{"compound": "Ba2V2O5", "space_group": "P4/mmm", "method": "PET-OMat-S (machine-learned potential)", "volume [Å³/atom]": 15.0}
{"compound": "La6As3PSe2", "space_group": "C2/m", "method": "BEEF-vdW", "volume [Å³/atom]": 29.3}
{"compound": "Ti5In", "space_group": "Cmmm", "system": "[010] axis strained uniaxially by +1.5%", "method": "GGA-PBEsol", "volume [Å³/atom]": 17.2}
{"compound": "MoRuCo", "space_group": "Amm2", "system": "+1% biaxial strain in the (001) plane", "method": "MACE-MPA-0 (machine-learned potential)", "volume [Å³/atom]": 13.5}
{"compound": "C5FeSe5", "space_group": "C2/c", "method": "LDA+U", "volume [Å³/atom]": 20.5}
{"compound": "Cd6S2SeTe3", "space_group": "Cm", "method": "AM05", "volume [Å³/atom]": 30.6}
{"compound": "Pb2Te2Se", "space_group": "Cmcm", "method": "SevenNet-l3i5 (machine-learned potential)", "volume [Å³/atom]": 32.7}
{"compound": "BaScAl2O6", "space_group": "R-3", "method": "OFR2", "volume [Å³/atom]": 14.0}
{"compound": "Ni2CoCuIn2", "space_group": "P3m1", "system": "+1.5% biaxial strain in the (0001) plane", "method": "SevenNet-l3i5 (machine-learned potential)", "volume [Å³/atom]": 14.4}
{"compound": "La2MnRu3As4", "space_group": "P-4m2", "method": "r²SCAN", "volume [Å³/atom]": 18.9}
{"compound": "cubic ZrPt3", "method": "r²SCAN", "volume [Å³/atom]": 16.3, "lab value": "volume 15.88 Å³/atom (diffraction)"}
{"compound": "CoIrAl2Cu2", "space_group": "C2/m", "method": "MACE-MPA-0 (machine-learned potential)", "volume [Å³/atom]": 12.8}
{"compound": "TiMnIrRu", "space_group": "P42/mmc", "method": "GGA-PBEsol", "volume [Å³/atom]": 13.7}
{"compound": "Ni3Te2", "space_group": "Cmcm", "method": "r²SCAN", "volume [Å³/atom]": 16.3, "lab value": "Ni3Te2 (P21/m): volume 17.41 Å³/atom (diffraction)"}
{"compound": "SnB2O3F2", "space_group": "P31m", "method": "GGA-PBEsol", "volume [Å³/atom]": 10.4}
{"compound": "C8H8N2S2", "space_group": "C2/c", "system": "P = 3 GPa", "method": "r²SCAN+D3(BJ)", "volume [Å³/atom]": 9.2}
{"compound": "Zr3TiS8", "space_group": "P-43m", "method": "LAK", "volume [Å³/atom]": 20.9}
{"compound": "Ti8Co6PdPt", "space_group": "P2/m", "method": "EAM (force field)", "volume [Å³/atom]": 14.8}
{"compound": "NaBi", "space_group": "P63/mmc", "method": "PET-MAD-S 1.6 (machine-learned potential)", "volume [Å³/atom]": 30.4}
{"compound": "ZrTa7", "space_group": "P4/mmm", "method": "MACE-MPA-0 (machine-learned potential)", "volume [Å³/atom]": 18.8}
{"compound": "Mg3Pd4Al", "space_group": "I4/mmm", "method": "DFT-LDA", "volume [Å³/atom]": 14.7}
{"compound": "NbPt", "space_group": "Pm-3m", "method": "PET-OMAD-S (machine-learned potential)", "volume [Å³/atom]": 16.5}
{"compound": "Ti10PdPt", "space_group": "C2/m", "method": "TM", "volume [Å³/atom]": 16.3}
{"compound": "HfTiZr4Si4", "space_group": "P4/m", "system": "-1% equibiaxial strain in (001)", "method": "r²SCAN", "volume [Å³/atom]": 17.9}
{"compound": "Au2Al3Zn", "space_group": "Pn-3m", "method": "MACE-MPA-0 (machine-learned potential)", "volume [Å³/atom]": 18.7}
{"compound": "Ni3GeTe2", "space_group": "P63/mmc", "method": "r²SCAN+rVV10", "volume [Å³/atom]": 18.1}
{"compound": "Ti4AlN3", "space_group": "P63/mmc", "method": "GFN1-xTB (tight binding)", "volume [Å³/atom]": 10.2, "lab value": "volume 11.33 Å³/atom (diffraction)"}
{"compound": "ZrFe2Sn", "space_group": "Fm-3m", "method": "GGA-PBEsol", "volume [Å³/atom]": 14.6}
{"compound": "Pd5CuCd4", "space_group": "P4/mmm", "system": "[110] axis strained uniaxially by +3%", "method": "PET-OMAD-S (machine-learned potential)", "volume [Å³/atom]": 15.9}
{"compound": "Co5Pd2Ni5", "space_group": "C2/m", "system": "-3% equibiaxial strain in (010)", "method": "EAM (force field)", "volume [Å³/atom]": 11.5}
{"compound": "C2ClNO", "space_group": "P-1", "system": "P = 1 GPa", "method": "PBEsol+D3(BJ)", "volume [Å³/atom]": 14.3}
{"compound": "InGaMgO4", "space_group": "R3m", "system": "-0.8% equibiaxial strain in (0001)", "method": "revTPSS", "volume [Å³/atom]": 11.8}